Calculated properties

## wurtzite SZn (space group P63mc, no. 186), biaxially strained by +0.75% in the (10-10) plane
GGA-PBEsol results
effective mass of electrons: 0.17 m₀
expt.: unstrained SZn (P63mc): electron mass = 0.28 m_e (experimental value quoted from Madelung's 1992 compilation)

## orthorhombic CaCo2O4 (space group Pnma, no. 62), +1% [100] uniaxial strain
r²SCAN results
effective mass of electrons: 1.92 m₀

## monoclinic CdGeO7Si2 (space group C2, no. 5)
GGA-PBE results
effective mass of electrons: 0.36 m₀

## monoclinic ordered Sn0.5Ge0.5Se0.75Te0.25 (space group Pm, no. 6)
GLLB-SC results
effective mass of electrons: 0.32 m₀

## wurtzite MgO (space group P63mc, no. 186)
LDA results
effective mass of electrons: 0.33 m₀

## orthorhombic AsCaISr (space group Pmm2, no. 25), biaxially strained by -0.5% in the (001) plane
r²SCAN results
effective mass of electrons: 0.31 m₀

## monoclinic CuF4Li2 (space group P21/c, no. 14)
r²SCAN results
remark: doubtful
effective mass of electrons: 6.42 m₀

## HfSnCl8 (space group P2)
PBE+D3(BJ) results
remark: doubtful
effective mass of electrons: 3.17 m₀

## tetragonal AlNaTe2 (space group I4/mcm, no. 140), biaxially strained by -1% in the (001) plane
GGA-PBE results
effective mass of electrons: 0.28 m₀

## cubic ordered BaZr0.5Ti0.5O3 (space group Fm-3m, no. 225), -1.5% [111] uniaxial strain
r²SCAN results
remark: doubtful: the result may have an error that comes from the set-up or the analysis
effective mass of electrons: 0.65 m₀

## monoclinic O2SnSr (space group P21/m, no. 11), [001], [010] shear strain component = +2.25%
GGA-PBE results
effective mass of electrons: 0.97 m₀

## β-GaInO3, (010) plane strained biaxially by +4.5%, remaining dimensions unchanged
GGA-PBEsol results
effective mass of electrons: 0.18 m₀

## MgZnSe2 (space group Cmmm)
GGA-PBE results
effective mass of electrons: 0.16 m₀

## 2H-CuGaO2 (space group P63/mmc, no. 194), biaxially strained by +3% in the (0001) plane
WC results
effective mass of electrons: 0.48 m₀

## TiGeN2O (space group Cc), +0.75% shear strain between [001] and [100]
GLLB-SC results
remark: doubtful
effective mass of electrons: 2.34 m₀

## monoclinic Ge2PbSe5Si (space group Cm, no. 8)
GLLB-SC results
effective mass of electrons: 0.46 m₀

## trigonal Cd4Mg2S3Se3 (space group P3m1, no. 156), P = 8 GPa
GGA-PBEsol results
effective mass of electrons: 0.15 m₀

## PX-phase O3PbTi, +2% [110] uniaxial strain
optB88-vdW results
effective mass of electrons: 1.08 m₀

## orthorhombic O3SiZn (space group Ibam, no. 72), -0.5% [010] uniaxial strain
LDA results
effective mass of electrons: 0.45 m₀

## monoclinic ordered Sn0.25Ge0.75Se0.5S0.5 (space group Pm, no. 6)
PW91 results
effective mass of electrons: 0.22 m₀

## I2SSb2Se, 2D slab, in-plane εxx = εyy = +3%
r2SCAN+D3(BJ) results
effective mass of electrons: 0.45 m₀

## orthorhombic HfO4Sn (space group Pmma, no. 51), biaxially strained by -4.5% in the (100) plane
r2SCAN+D3(BJ)-ATM results
effective mass of electrons: 0.74 m₀

## tetragonal GeHfO4 (space group P-4m2, no. 115)
LDA results
effective mass of electrons: 0.23 m₀

## Li2ZnSnS4 (space group I-42m)
SCAN results
effective mass of electrons: 0.28 m₀

## tetragonal CaO9Sr2Ti3 (space group P4/mmm, no. 123), P = 6 GPa
GGA-PBEsol results
effective mass of electrons: 0.52 m₀

## trigonal F6Li2Sn (space group P-31m, no. 162), -0.5% [11-20] uniaxial strain
PW91 results
effective mass of electrons: 0.83 m₀

## w-BN, +1.5% [0001] uniaxial strain
PBEsol+D3(BJ) results
effective mass of electrons: 0.41 m₀

## FeP2S4 (space group Pnma), at 3 GPa
GGA-PBEsol results
remark: doubtful: the gap is so narrow that the bands may be inverted
effective mass of electrons: 0.49 m₀

## zinc-blende AlAs (space group F-43m)
GGA-PBE results
effective mass of electrons: 0.32 m₀
expt.: electron mass = 0.71 m_e (zinc blende, density-of-states)

## tetragonal O2PtZn (space group P4/nmm, no. 129), biaxially strained by -0.75% in the (001) plane
SCAN results
remark: doubtful
effective mass of electrons: 0.27 m₀

## monoclinic CrF2 (space group P21/c, no. 14), +0.75% [100] uniaxial strain
GGA-PBE results
effective mass of electrons: 2.52 m₀

## cubic CdF3K
GGA-PBE results
effective mass of electrons: 0.45 m₀